Crystal  Symmetry  System  Method  Remark  Result  experiment
CeVO4  I4_1/amd  -  optB88-vdW  -  elastic stiffness c33 276 GPa; elastic stiffness c44 38.9 GPa; elastic stiffness c66 10.0 GPa  -
CsGdCdSe3  Cmcm  -  PBE  in its own antiferromagnetic order  total magnetic moment per atom 0.00 Bohr magnetons per atom  -
ZnBr2  I4_1/acd  -  B3LYP  it relaxed far from the starting structure  enthalpy of formation -1.11 eV/atom  formation enthalpy -1.136 eV/atom (298 K)
Bi2Mo2O9  P2_1/c  -  HSE06  -  lattice parameter a 11.959 angstrom; b 10.875 angstrom; lattice constant c 16.977 angstrom; crystallographic angle β 134.64 °  -
monoclinic WO3  P2_1/c  single point on the r2SCAN geometry  QSGW with the vertex  -  computed min. direct gap 3.82 eV  smallest direct gap 3.5 eV (direct optical gap, photoelectrochemical)
EuWO4  I4_1/a  -  LDA  -  static dielectric constant ε_0 24.0  static permittivity 7.3 (scheelite type, at 450 kHz)
cubic Laves phase NdIr2  -  -  PBEsol  -  lattice parameter a 7.596 angstrom  a = 7.605 Å (C15 Cu2Mg type)
hcp Gd  P6_3/mmc  -  LAK  -  lattice parameter a 3.708 angstrom; lattice constant c 6.008 angstrom  a = 3.64, c = 5.78 Å (hcp, 298 K)
C15 ZrCr2  Fd-3m  -  vdW-DF3-opt2  -  enthalpy of formation -0.04 eV/atom  -
orthorhombic NdFeO3  -  -  BEEF-vdW  -  enthalpy of formation -2.41 eV/atom  formation enthalpy -1358 kJ/mol (298.15 K, solid-state electrochemical cells and DSC)
lithiophilite (LiMnPO4)  -  -  revPBE  in its own antiferromagnetic order  total magnetic moment per atom 0.00 Bohr magnetons per atom  -
LaTe3  Cmcm  -  PBE+D3  -  longitudinal acoustic velocity (v_L) 3.36 km s⁻¹; shear wave velocity 1.91 km s⁻¹; Debye temperature 193 K  Debye temperature 180 K (from the low-temperature heat capacity, on a single crystal)